Simulation summary

1. Pd-Pt-Ni compound PdPtNi$_{2}$ (R$\bar{3}$m): EAM (force field) bulk modulus K 178 GPa
2. ScAlO$_{3}$ (scandium aluminum oxide) (R3), R3-ordered, unlike-pair fraction 50%: rigid-ion Morse (force field) bulk modulus K 236 GPa; vs measured: ScAlO3 (orthorhombic perovskite, Pnma): bulk modulus 218 GPa (298 K)
3. Ga-Cu-Zn compound GaCu$_{2}$Zn (P4/mmm): PBE bulk modulus K 108 GPa
4. fcc Cu: LDA (remark: doubtful) bulk modulus K 198 GPa; vs measured: bulk modulus 137 GPa (fcc)
5. GaAlTe$_{3}$ (gallium aluminum telluride) (C2/m): SevenNet-0 (machine-learned potential) bulk modulus K 35 GPa
6. AgAlSi2N4 (I-4): PET-OMAD-S+D3(BJ) (machine-learned potential) bulk modulus K 221 GPa
7. InAl$_{2}$P$_{3}$ (indium aluminum phosphide) (P3m1): PET-MAD-S 1.6 (machine-learned potential) bulk modulus K 74 GPa
8. In$_{2}$SiGeO$_{7}$ (Cm): MACE-MPA-0+D3(BJ) (machine-learned potential) bulk modulus K 127 GPa
9. TlCl (thallium chloride) (Fm$\bar{3}$m): PBE bulk modulus K 18 GPa; vs measured: TlCl (cubic, Pm-3m): bulk modulus 23.6 GPa (single crystal, 293 K, from single-crystal elastic constants)
10. cubic TiSnO$_{3}$: PBEsol bulk modulus K 192 GPa; vs measured: TiSnO3 (R-3): bulk modulus 23 GPa (synchrotron powder diffraction in a diamond anvil cell to 19 GPa)
11. Ag-Cd compound AgCd (P$\bar{6}$m2): revPBE bulk modulus K 69 GPa
12. ZrPtS$_{4}$ (zirconium platinum sulfide) (P$\bar{1}$): PBE+D3(BJ) bulk modulus K 37 GPa
13. Ga$_{3}$PAsSb (P3m1), lattice parameters set to In$_{3}$PAsSb values: PBE bulk modulus K 16 GPa
14. Pb2TiTaO6 (P4/mmm): SevenNet-l3i5 (machine-learned potential) bulk modulus K 156 GPa
15. Ca$_{3}$MgO$_{4}$ (calcium magnesium oxide) (P4/mmm): rigid-ion Morse (force field) bulk modulus K 126 GPa
16. B2 AlNi (Pm$\bar{3}$m): PBEsol bulk modulus K 173 GPa; vs measured: bulk modulus 158 GPa